DFT results

Formula, Space group, Case, Method, Remark, Net magnetic moment [μB/atom], expt.
CaMn2As2, "P-3m1, no. 164", "+3% equibiaxial strain in (0001), other strain components zero", MS2, not the ground state, 2.0, -
NbCo2Ga, I4/mmm, -, r²SCAN, -, 0.5, "NbCo2Ga (Fm-3m): saturation moment per atom = 0.4525 μB (5 K, SQUID magnetometry)"
Ti2PdCu, "P4/mmm, no. 123", fixed Sc2PdCu cell, r²SCAN, -, 0.5, -
RhAg2, I4/mmm, -, PBEsol+SOC, -, 0.1, -
WVSe2Te2, P3m1, -, LAK, -, 0.2, -
LiFeZrSnO6, "R3, no. 146", -, PBEsol+SOC, not the ground state, 0.5, -
Ti4WCu3, P4/mmm, -, AM05, -, 0.1, -
BaCrF6, "R-3m, no. 166", pressure: 8 GPa, GGA-PBEsol, -, 0.2, -
tetragonal rutile VO2, -, fixed CrO2 cell, HSE12, -, 0.3, -
BaCu3O4, "Cmmm, no. 65", +4.5% uniaxial strain parallel to [001], sX-LDA, doubtful, 0.1, -
Mn4C5, I4/m, -, HSE06, -, 0.9, -
NiSnF6, "R-3, no. 148", pressure: 2.5 GPa, HSE06, -, 0.2, -
VFe, "Pm-3m, no. 221", -, GGA-PBEsol, -, 0.4, "saturation moment per atom = 0.49 μB (CuZn type, 0 K, ordered state)"
NiPt, "R-3m, no. 166", biaxially strained by +2.25% in the (10-10) plane, r²SCAN, -, 0.6, "unstrained NiPt (disordered, Fm-3m): saturation moment per atom = 0.25 μB (disordered, vibrating sample magnetometer)"
Mn2CoSn3, "Cmmm, no. 65", -, r²SCAN, -, 1.4, -
Ba2CuNiO4, C2/m, -, SCAN0, -, 0.1, -